When the tetragonal Pd₆ZnSi(100) surface in I4/mmm (6.1-Å-thick slab) is calculated with HSE03 (remark: doubtful), the N(E) within ~0.2 eV of EF is 0.560 states/eV per atom.

We ran r²SCAN+rVV10 on NiO in I4/mmm and found that its VRH shear modulus G is 101.1 GPa, its isotropic Young's modulus in the Voigt–Reuss–Hill (VRH) scheme is 263.6 GPa, its maximum local spin moment is 1.693 Bohr magnetons and its Poisson's ratio from the Hill-averaged bulk and shear moduli is 0.304. In the lab, NiO (Fm-3m) shows a shear modulus of 90.77 GPa (single crystal, 298 K), a Young's modulus of 231.9 GPa (single crystal, 298 K) and an ordered moment of 1.698 μB (for Ni, 300 K, neutron powder diffraction). In the lab, NiO (R-3m) shows a Poisson's ratio of 0.28 (single crystal, 298 K, Voigt-Reuss-Hill average of measured pseudocubic elastic constants).

When ZrTiPd in P4/mmm is calculated with r2SCAN meta-GGA, the N(E) within ~0.4 eV of EF is 0.716 states/eV per atom.

When the neutral lanthanum vacancy (V_La) in trigonal LaAuAs in P3m1 (27-atom cell, chemical potentials of the pure elements) is calculated with HSE06 hybrid DFT (remark: doubtful: it includes the strain energy of another functional's geometry), the formation enthalpy is 3.2 eV.

When tetragonal Ga₇N₂P₅ in I4̄m2 is calculated with DFT-LDA, the calculated maximum gap around the Fermi energy is 0.336 eV and the calculated E_LUMO − E_HOMO is 0.336 eV.

When orthorhombic Hf₃Ir₃Co₃AlIn₂ in Imm2 is calculated with r2SCAN meta-GGA, the bulk modulus is 185 GPa.

We ran rVV10 on sulfur substituting for tellurium (S_Te) (site 5 of 5) in trigonal ordered Hf₀.₂Ti₀.₈Te₂ in P3̄m1 (substituted fraction x = 1/30) and found that its N(E) within ~0.4 eV of EF is 0.548 states/eV per atom.

When a slab model of the (001) surface of CaMgF₄ (thickness: approx. 8 Å, indexing: ordered cell, substitution: H for outermost F) is calculated with HSE06 hybrid DFT, the calculated direct band gap is 5.705 eV.

When rhombohedral CaRhSb₂ in R3m is calculated with HSE06 hybrid DFT, the calculated band gap is 0.0 eV.

When tetragonal CaRhSi in P4/nmm is calculated with MACE-MPA-0 (machine-learned potential), the lowest optical-branch frequency at the BZ center (negative for an imaginary mode) is 133.7 1/cm.

When a 2D sheet of monoclinic MnSn₂O₂Cl₂ in C2/m (1-layer) is calculated with HSEsol (remark: not the ground state), the ionisation energy is 6.3 eV.

We ran r²SCAN+rVV10 on cubic TiMn₂ in Fd3̄m (remark: doubtful) and found that its N(E) within ~0.4 eV of EF is 0.745 states/eV per atom, its spin polarisation of the electronic states near the Fermi level is 51.64 % and its maximum local spin moment is 1.729 Bohr magnetons.

We ran r2SCAN meta-GGA on Sr2CaInN in P4/mmm and found that its a-axis length is 5.334 Å and its c is 4.867 Å.

We ran HSE03 on tetragonal BaGd₂PdO₅ in P4/mbm and found that its maximum local spin moment is 6.844 Bohr magnetons.

When a slab model of the (001) surface of NbRhPt₃ (approximately 8 Å in thickness, {110}-oriented in the parent tetragonal frame, tantalum in place of the outermost niobium) is calculated with HSEsol, the WF is 5.1 eV.

We ran r2SCAN meta-GGA on manganese substituting for zinc (Mn_Zn) in monoclinic Cd₃ZnS₃Te in Cm (substituted fraction x = 1/4) and found that its total spin magnetic moment of the cell is 5 Bohr magnetons and its maximum local spin moment is 4.393 Bohr magnetons.

We ran HSE06+SOC on the neutral aluminum vacancy (V_Al) (site 2 of 2) in YAM (Y₄Al₂O₉) (60 atoms/cell) and found that its calculated maximum gap around the Fermi energy is 2.823 eV, its calculated E_LUMO − E_HOMO is 2.391 eV, its total spin magnetic moment of the cell is 3 Bohr magnetons, its maximum local spin moment is 0.709 Bohr magnetons and its maximum magnitude of the site-projected orbital moment is 0.004 Bohr magnetons.

When monoclinic La₄SnPbO₁₀ in P2/m is calculated with HISS, the average volume per atom is 14 Å3/atom.

We ran DFT (PBEsol) on RuNi in P3m1 and found that its N(E) within ~0.2 eV of EF is 1.302 states/eV per atom.

When a neutral Cu-on-In antisite in CuIn4AlO8 in F-43m (28-atom cell) is calculated with r2SCAN meta-GGA, the mean outward relaxation of the nearest neighbours around the defect is 0.010 Å and the greatest distance moved by any host atom is 0.121 Å.

We ran PET-OMat-S+D3(BJ) (machine-learned potential) on the rhombohedral SrCaNI(112̄0) surface in R3̄m (7.7-Å-thick slab) and found that its surface energy per unit area is 0.7 J/m².

When orthorhombic Li₂SOH₂ in Pmn2₁ is calculated with PBEsol+D3(BJ), the calculated band gap is 3.2 eV.

When Ga substituting for B in MnB2 in P6/mmm (1 in 16) is calculated with optB86b-vdW (remark: doubtful: it includes the strain energy of another functional's geometry), the substitutional energy is 3.2 eV.

When trigonal Ru₅Co₃ in P3m1 is calculated with DFT (PBEsol), the N(E) within ~0.2 eV of EF is 0.997 states/eV per atom, the spin polarisation of the electronic states near the Fermi level is -3.69 %, the VRH shear modulus G is 165.8 GPa, the isotropic Young's modulus in the Voigt–Reuss–Hill (VRH) scheme is 419.6 GPa, the c11 is 541.7 GPa and the c12 is 192.8 GPa.